Within PBEsol, sodium lithium oxide (NaLi₂O₃) [Amm2] is found to have a volume per atom of 10.1 A^3/atom. MgZnO2 [P4/mmm] (-0.75% biaxial strain in the (001) plane) was studied in PET-OMAD-S (machine-learned potential), where its volume per atom equals 9.5 A^3/atom. GaP [R-3m] was studied in PET-OMat-S (machine-learned potential), where its volume per atom equals 21.1 A^3/atom. When GaP (F-43m) is measured, the volume is 20.24 Å³/atom (diffraction). Within PBE, intermetallic Li₄Au₂AlPb [R3m] is found to have a volume per atom of 16.9 A^3/atom. MoTe2 [P21/m] (+0.5% uniaxial strain along [010]) was studied in r²SCAN+D3(BJ), where its volume per atom equals 25.7 A^3/atom. Measurements on unstrained MoTe2 (P63/mmc) find a volume of 24.96 Å³/atom (diffraction). SiGe₃ [P4̄m2] (+1.2% biaxial strain in the (001) plane) was studied in GFN1-xTB (tight binding), where its volume per atom equals 24.0 A^3/atom. Within PET-OMAD-S+D3(BJ) (machine-learned potential), AlInN2 [R-3m] is found to have a volume per atom of 10.1 A^3/atom. cobalt palladium silicide (CoPdSi₄) [R3̄m] was studied in r2SCAN, where its volume per atom equals 14.1 A^3/atom.